formula	space group	system	observed	functional	volume per atom [Å³ per atom]
LiNa2Sb	P6_3/mmc	-	-	DFT-r2SCAN	25.7
AgBaP	P-6m2	-1.5% strain applied along the [0001] axis	unstrained AgBaP (P63/mmc): volume = 25.76 Å³/atom (diffraction)	DFT-HSE06	25.9
K2Li2SeTe	P4mm	-2.4% uniaxial strain along [110]	-	mBEEF	26.7
CoPtO2	R-3m	+1.5% equibiaxial strain in (10-10)	-	DFT-r2SCAN	10.4
Al5P4Sb	I-4	-3% biaxial strain in the (001) plane	-	PET-OMAD-S (machine-learned potential)	21.2
CsIF6	R-3	+2% biaxial strain in the (10-10) plane	-	DFT-r2SCAN	19.6
Ga2In4P3As3	P3m1	-	-	AM05	25.1
Hf2N2S	P-3m1	+1.5% uniaxial strain along [0001]	-	vdW-DF-cx	14.2
Si2N2O	Cmc2_1	-3% equibiaxial strain in (010)	unstrained Si2N2O (Cmc21): volume = 11.76 Å³/atom (diffraction)	PET-OMAD-S (machine-learned potential)	11.4
Cu3Pd	I4/mmm	-	Cu3Pd (P4/mmm): volume = 12.50 Å³/atom (diffraction)	N12	12.5
GaFeCo2	P4/mmm	-	GaFeCo2 (Fm-3m): volume = 11.80 Å³/atom (diffraction)	TM	11.3
Li2SrGeS2Se2	C2	-	-	SevenNet-l3i5 (machine-learned potential)	23.2